Simulation summary

| crystal | space group | system | functional | remark | volume [Å³/atom] | lab value |
|---|---|---|---|---|---|---|
| Ti2TaMoGeSi | P4mm | 1 + 1 superlattice | SevenNet-l3i5 (machine-learned potential) | - | 15.5 | - |
| Hf2Zr2C3S | Cmmm | 1/1 superlattice | DFT (PBEsol) | - | 13.6 | - |
| Y2Pt2NiPdIn2 | P3m1 | 1/1 superlattice | DFT (r2SCAN) | - | 19.6 | - |
| TaMoVCrC2 | Pm | 1/1 superlattice | r2SCAN+rVV10 | - | 11.6 | - |
| post-perovskite MgGeO3 | Cmcm | - | SevenNet-0 (machine-learned potential) | - | 9.4 | MgGeO3 (C2/c): volume 10.88 Å³/atom (293 K, diffraction) |
| Pb2SeS | P4/mmm | 1/1 superlattice | DFT (LDA) | - | 26.2 | - |
| SrCaTi2O6 | P4/mmm | 2 + 2 superlattice | DFT (r2SCAN) | - | 11.7 | - |
| Bi2VSbO8 | P2/c | 2/2 superlattice | TM | - | 13.2 | - |
| ε-triiron nitride | - | - | MACE-MPA-0 (machine-learned potential) | - | 10.2 | volume 10.58 Å³/atom (diffraction) |
| TaTi | Pmma | 2 + 2 superlattice | DFT (PBEsol) | - | 17.3 | - |
| TbYCuInC | Pmmm | 3/3 superlattice | DFT (PBEsol) | - | 19.0 | - |
| In2Te | C2/m | - | PET-MAD-S 1.6 (machine-learned potential) | doubtful | 30.6 | - |
| NbIr3 | P6_3/mmc | - | DFT (PBEsol) | - | 14.6 | NbIr3 (Pm-3m): volume 14.72 Å³/atom (diffraction) |
| B1 indium monophosphide | - | - | DFT (PBEsol) | - | 20.3 | InP (F-43m): volume 25.27 Å³/atom (diffraction) |
| niobium(IV) selenide | R-3m | - | r2SCAN+D3(BJ) | - | 22.1 | NbSe2 (P-6m2): volume 21.56 Å³/atom (diffraction) |
| LaFeO3 | Pm-3m | - | DFT (PBEsol) | - | 11.0 | LaFeO3 (Pnma): volume 12.11 Å³/atom (diffraction) |
| rocksalt zinc monosulfide | - | - | DFT (LDA) | - | 15.3 | ZnS (16-layer polytype, P63mc): volume 19.78 Å³/atom (diffraction) |
| CaIrPtSiGe | P21/m | 2 + 2 superlattice | hybrid DFT (HSE06) | - | 17.6 | - |
| SiGeO4 | P2_1 | 4/4 superlattice | hybrid DFT (HSE06) | - | 15.4 | - |
| HfWSi | Pnma | - | DFT (r2SCAN) | - | 16.4 | - |
| Ti6WIr5 | Cmmm | - | HISS | - | 14.7 | - |
| stannous selenide | P2_1/m | - | r2SCAN+rVV10 | - | 26.8 | SnSe (Fm-3m): volume 27.27 Å³/atom (diffraction) |
| HfPdNiZn | F-43m | - | DFT (PBEsol) | - | 14.6 | - |
| MnCrB4 | P6/mmm | 2/2 superlattice | DFT (PBEsol) | - | 7.4 | - |